Computed values

C22H24O4 (P-1, no. 2) by r2SCAN+D3(BJ) (remark: doubtful) => effective mass of electrons 3.38 m0
AlB2-type VB2 (P6/mmm, no. 191), -1.6% (0001) biaxial strain by PBEsol => calculated energy gap 0.00 eV [experiment: unstrained VB2 (P6/mmm): band gap = 0 eV (a metal, no gap)]
CrRhNi2 (F222, no. 22) by MACE-MPA-0 (machine-learned potential) => mean atomic volume 12.1 Å³ per atom
Ba5SrLa2In8 (I4/mmm, no. 139), +2% (100) biaxial strain by HSE03 => D(E) averaged from about 0.4 eV below to about 0.4 eV above EF 0.605 states/eV per atom, strain energy 6.275 meV atom⁻¹, mean in-plane stress σ∥ (positive = tensile) 1.307 GPa
Cs2TlAlCl6 (P4/mmm, no. 123) by LAK => calculated energy gap 0.00 eV
Ce2SnO (P4/nmm, no. 129) by SevenNet-0 (machine-learned potential) => B0 67 GPa
Al6Te2Se3S (P3m1, no. 156), ε_biax = +2% in the (0001) plane, all other strains zero by rev-vdW-DF2 => calculated energy gap 0.95 eV
CaH2 (Fm-3m, no. 225), +1% (001) biaxial strain by r2SCAN0 => calculated Eg^dir 5.234 eV, strain energy 0.719 meV atom⁻¹, mean in-plane stress σ∥ (positive = tensile) 1.114 GPa
Sc5RhZn4 (P4/mmm, no. 123) by PBEsol => ΔHf -0.51 eV atom⁻¹
C7H7BrN2S (P-1, no. 2), P = 2 GPa by optPBE-vdW => mean atomic volume 10.7 Å³ per atom [experiment: C7H7BrN2S (P-1) at ambient pressure: volume = 11.90 Å³/atom (100 K, diffraction)]
WHfS2Te2 (P-3m1, no. 164), -0.5% (0001) biaxial strain by r2SCAN+D3(BJ) => strain perpendicular to the (0001) plane 0.201 %
Ni3Si (Pm-3m, no. 221), -2% (110) biaxial strain by PBEsol => mean atomic volume 10.1 Å³ per atom
MnNbO3 (R-3, no. 148) by PBEsol => mean atomic volume 11.1 Å³ per atom
YNaO2 (P63/mmc) by r²SCAN => ΔHf -2.89 eV atom⁻¹
C5H10N10O2 (P-1, no. 2), P = 2 GPa by r2SCAN+D3(BJ)-ATM (remark: doubtful) => hole conductivity effective mass (directional harmonic mean) 6.527 m0
MnZn (P4/mmm, no. 123) by SevenNet-l3i5 (machine-learned potential) => mean atomic volume 13.6 Å³ per atom [experiment: MnZn (Pm-3m): volume = 14.47 Å³/atom (diffraction)]
Cd2Hg2STe3 (P3m1, no. 156), -1% (0001) biaxial strain by rMS-RPBEl => mean atomic volume 33.0 Å³ per atom
C6H7IO3 (P1, no. 1) by r2SCAN+D3(BJ) => effective mass of electrons 1.99 m0
BiTeSe3 (P2_1/m, no. 11), P = 1 GPa by BEEF-vdW => mean atomic volume 32.2 Å³ per atom
AgCuAl2Se4 (Pmm2) by r²SCAN => mean atomic volume 23.0 Å³ per atom
VNi3 (P6_3/mmc, no. 194) by PBEsol => mean atomic volume 10.8 Å³ per atom [experiment: VNi3 (I4/mmm): volume = 11.31 Å³/atom (diffraction)]
Hf3Nb3Pt2 (Pmm2, no. 25), uniaxial strain ∥ [010]: -1.5% by r²SCAN => lattice constant a 5.232 Å, length of lattice vector b 5.251 Å, cell parameter along the c axis 5.278 Å, crystal density 13.79 g/cm^3, mean distance to the closest neighbouring atom 2.690 Å, shortest center-to-vertex distance in the Nb coordination polyhedron 2.610 Å
Rh5Al3 (Cmmm, no. 65), -0.5% (001) biaxial strain by SCAN+rVV10 => D(E) averaged from about 0.2 eV below to about 0.2 eV above EF 0.511 states/eV per atom
NbCu2 (I4/mmm), on the lattice of MoCu2 by HSE06 => calculated energy gap 0.00 eV